First-principles data

| compound | space group | theory | result | measured |
|---|---|---|---|---|
| orthorhombic Sr2CaBr6 | Pnma | r²SCAN | ε∞ (r2SCAN) 3.11 | - |
| monoclinic BaFe2Ti2O8 | C2/m | the learned potential PET-OMATPES, at its own relaxed structure and not DFT's | V0 (MLIP-relaxed structure) 11.22 A^3/atom; E_f (MLIP energies, MLIP-relaxed geometries) -2.659 eV atom⁻¹; machine-learned force field energy above the hull of competing phases at MLFF-optimised geometries 36 meV/atom | - |
| hexagonal Sr3Pt2Sn3 | P-62m | r²SCAN | density 7.00 g/cm^3; atomisation energy per atom 4.07 eV atom⁻¹; total DOS at the Fermi energy 0.596 per eV per atom | - |
| tetragonal LaOCl | - | r²SCAN+rVV10 | volume 19.3 A^3/atom | volume 19.46 Å³/atom (diffraction) |